First-principles data

## HfVS₃Te [No. 156], under biaxial strain of +3% in the (0001) plane
r2SCAN+rVV10 results
strain normal to the (0001) plane: -1.786 %

## Ni₂CuAl₃ [No. 156]
MACE-MPA-0 (machine-learned potential) results
formation energy: -0.22 eV/atom

## PbCd2SeTe2 [I4/mmm]
PBEsol results
elastic constant C33: 106.6 GPa
elastic constant C44: 18.42 GPa
Poisson's ratio (Hill average): 0.302
longitudinal speed of sound in a polycrystal: 3.368 km/s
transverse speed of sound in a polycrystal: 1.794 km/s
elastic Debye temperature: 198.1 K

## Mn₃Fe₃PdNi [No. 63]
PBEsol results
density: 8.701 g/cm³
mean distance to the nearest neighbour: 2.458 Å
lattice constant a: 8.058 Å
lattice constant b: 8.102 Å
lattice constant c: 5.817 Å

## normal spinel magnesium aluminate, biaxially strained by -1.5% in the (110) plane, cell otherwise fixed
r²SCAN results
calculated band gap: 6.47 eV

## AgLiIn2Te4 [Aem2]
r²SCAN results
remark: doubtful: it includes the strain energy of another functional's geometry
formation energy: -0.55 eV/atom

## NbCo3NiAg [R3m], at 2 GPa
r²SCAN results
density of states within about 0.2 eV of the Fermi level: 0.796 states/eV per atom
spin polarisation near the Fermi level: -32.14 %
largest spin moment on one atom: 1.639 μB

## Sr₂MgO₂I₂ [No. 12], under biaxial strain of +1% in the (001) plane
HSE06+BSE results
refractive index at 589 nm with excitons: 2.181

## LiCrO2 [C2/m], +0.75% biaxial strain in the (001) plane
rigid-ion Morse (force field) results
remark: doubtful: it relaxed to a cell whose proportions differ from the given one's by over 8%
volume: 8.9 Å³/atom
measured: unstrained LiCrO2 (R-3m): volume 8.76 Å³/atom (diffraction)

## carbon dioxide phase I, external pressure of 1.5 GPa
HSEsol results
mean electron effective mass: 0.70 m_e

## CoPt₂In₃ [No. 164]
r²SCAN results
remark: doubtful
formation energy: -0.30 eV/atom

## W3CP [Cmcm]
PBEsol results
density of states within about 0.2 eV of the Fermi level: 0.573 states/eV per atom